With DFT (PBEsol), we obtain for Pt2CoGe2 (Amm2) (at 2.5 GPa) a mean atomic volume of 14.7 Å3/atom. Experimentally, HfO2 (P21/c) has a volume of 11.53 Å³/atom (diffraction). With r2SCAN meta-GGA, we obtain for hafnium oxide (Pca2₁) a mean atomic volume of 11.1 Å3/atom. With Stillinger-Weber (force field), we obtain for CdZn4S5 (R3m) a mean atomic volume of 20.7 Å3/atom. Calculations on ZrWO₅ (Amm2) with DFT (PBE) yield a mass density of 5.780 g/cm³, an avg. NN distance r_NN of 1.920 angstrom, a lattice parameter along the a axis of 3.860 angstrom, a b-axis lattice constant of 3.863 angstrom, a length of lattice vector c of 13.68 angstrom and an average nearest-neighbor distance at the 5-coordinate Zr site of 2.066 angstrom. Calculations on In₂GaAlO₆ (P6̄m2) (biaxially strained by +2% in the (112̄0) plane, cell otherwise fixed) with DFT (PBEsol) yield a computed smallest direct gap of 1.787 eV. Calculations on KLaHfZrO₆ (I4̄) with r2SCAN meta-GGA yield a mass density of 6.589 g/cm³, an avg. NN distance r_NN of 2.184 angstrom, a lattice parameter along the a axis of 5.725 angstrom, a length of lattice vector c of 8.362 angstrom and an average nearest-neighbor distance at the 8-coordinate K site of 2.812 angstrom. With PET-OMat-S (machine-learned potential), we obtain for NbWRu₂O₈ (P2/m) (ε_biax = -0.8% in the (100) plane) (remark: doubtful: it relaxed to a cell whose proportions differ from the given one's by over 8%) a mean atomic volume of 11.5 Å3/atom. Calculations on a sheet of AgF2 with PBE+U yield a vacuum work function of 6.90 eV. Calculations on KScPb₂O₆ (Amm2) with r2SCAN meta-GGA (remark: doubtful) yield a D(E) averaged from about 0.2 eV below to about 0.2 eV above E_F of 0.038 states/eV per atom. With PW91, we obtain for Ta₂Br (C2/m) a formation enthalpy of 0.13 eV atom⁻¹. Calculations on SrSiSb (R3) (at a pressure of 1.5 GPa) with DFT (PBEsol) yield a D(E) averaged from about 0.4 eV below to about 0.4 eV above E_F of 0.439 states/eV per atom. Experimentally, SiS2 (Ibam) has a = 5.564 Å (structure determination, on the paper's own axes) and a density of 2020 kg/m³ (298 K). Calculations on orthorhombic SiS2 (Ibam) with r²SCAN+D3(BJ) yield a lattice parameter along the a axis of 5.499 angstrom, a b-axis lattice constant of 9.601 angstrom, a length of lattice vector c of 5.517 angstrom, a mass density of 2.103 g/cm³ and an avg. NN distance r_NN of 2.131 angstrom. Calculations on La₂RuAlO₆ (P4/mmm) (at a pressure of 3 GPa) with DFT (PBEsol) yield a magnetic moment per atom of 0.02 μB per atom. When Si0.5Ge0.5 (alloy, amorphous) is measured, the optical gap is 1.45 eV (film, hydrogenated a-Si,Ge:H, about 50 at.% Ge, glow discharge, Tauc plot). With BLYP, we obtain for 2H-SiGe (+2.4% [112̄0] uniaxial strain) (remark: doubtful: so small a gap may close between the k-points) a computed electronic band gap of 0.05 eV. Calculations on KRbSn₂O₃ (R3̄m) (ε_biax = -0.8% in the (0001) plane) with PET-MAD-S 1.6 (machine-learned potential) yield a strain energy of 0.926 meV atom⁻¹ and an average in-plane normal stress (+ tensile, − compressive) of -0.837 GPa. Calculations on TaNbS4 (P-6m2) with rVV10 yield a lattice parameter along the a axis of 3.368 angstrom, a length of lattice vector c of 12.08 angstrom, a mass density of 5.624 g/cm³, an avg. NN distance r_NN of 2.502 angstrom, a shortest bond length from Ta to its first coordination sphere of 2.502 angstrom and a longest Ta–neighbour distance in the first coordination sphere of 2.502 angstrom. As measured, GeO2 (hexagonal, P3121) has a formation enthalpy of -132.58 kcal/mol (298 K, fluorine bomb calorimetry). Calculations on germanium dioxide (Pccn) with DFT (PBEsol) yield a formation enthalpy of -1.56 eV atom⁻¹. With rev-vdW-DF2, we obtain for MgPbO₂ (P4/nmm) a hole conductivity effective mass (directional harmonic mean) of 1.086 m0. With DFT (PBE), we obtain for HgMn₂SSe₂ (Imm2) a maximum site-projected spin moment of 4.337 Bohr magnetons. Calculations on lithium tetrabromoaluminate (Cmmm) with PBE+D3(BJ) yield a mean atomic volume of 24.5 Å3/atom. With DFT-LDA, we obtain for PdIr₃Ge₄ (Pm) (using the PdNi₃Ge₄ cell parameters) a computed electronic band gap of 0.00 eV. Calculations on Hg₅S₂Se₂Te (I4̄m2) with Stillinger-Weber (force field) yield a c44 of 23.23 GPa, a ν_H of 0.348, a speed of sound (longitudinal, polycrystalline) of 3.120 km/s, a v_t (polycrystal) of 1.506 km/s and a Θ_D (elastic) of 166.3 K. With DFT (PBE), we obtain for AgInPCl (P6̄m2) a D(E) averaged from about 0.2 eV below to about 0.2 eV above E_F of 0.545 states/eV per atom and a mean Fermi speed of 5.095 10⁵ m/s. Experiment gives InTe (P63/mmc) a band gap of 1.8 eV (film, 2 layers, scanning tunnelling spectroscopy). Calculations on indium monotelluride (P6₃/mmc) (biaxially strained by -3.6% in the (0001) plane, cell otherwise fixed) with HSE06 hybrid DFT yield a computed smallest direct gap of 1.460 eV. With PET-OMat-S+D3(BJ) (machine-learned potential), we obtain for rock salt yttrium nitride (Fm3̄m) (-1.6% [110] uniaxial strain) (remark: without LO-TO splitting) a highest-frequency Γ mode without LO–TO splitting of 215 cm-1. As measured, Mo2Se3Te (alloy, P63/mmc) has an optical gap of 1.42 eV (1 layer, photoluminescence peak). Calculations on Mo₂Se₃Te (P3m1) (biaxially strained by -3% in the (0001) plane, cell otherwise fixed) with PBE0 yield a computed smallest direct gap of 2.290 eV. Calculations on Lu₂InGaSe₆ (P3̄m1) (using the Sc₂InGaSe₆ cell parameters) with DFT (PBE) yield a computed electronic band gap of 0.00 eV. With DFT (PBEsol), we obtain for AgBiNb₂O₇ (I4̄m2) (at a pressure of 2.5 GPa) a mean atomic volume of 14.1 Å3/atom. Calculations on IrMoO₅ (Amm2) (biaxially strained by +3.6% in the (001) plane, cell otherwise fixed) with r2SCAN meta-GGA yield a D(E) averaged from about 0.2 eV below to about 0.2 eV above E_F of 0.300 states/eV per atom, a strain energy of 55.52 meV atom⁻¹ and an average in-plane normal stress (+ tensile, − compressive) of 17.48 GPa. With DFT (PBE), we obtain for Pt2Mo-type VNi₂ (Immm) (at a pressure of 3 GPa) a computed electronic band gap of 0.00 eV. With DFT (PBE), we obtain for Mg₂CdZnO₄ (P3m1) (ordered P3m1 structure with 10% unlike-atom pairs) an energy per atom referenced to the P3m1-ordered phase with 20% unlike pairs of 4.941 meV atom⁻¹. Calculations on KRbCd2O3 (R-3m) with HSEsol yield a computed smallest direct gap of 0.836 eV.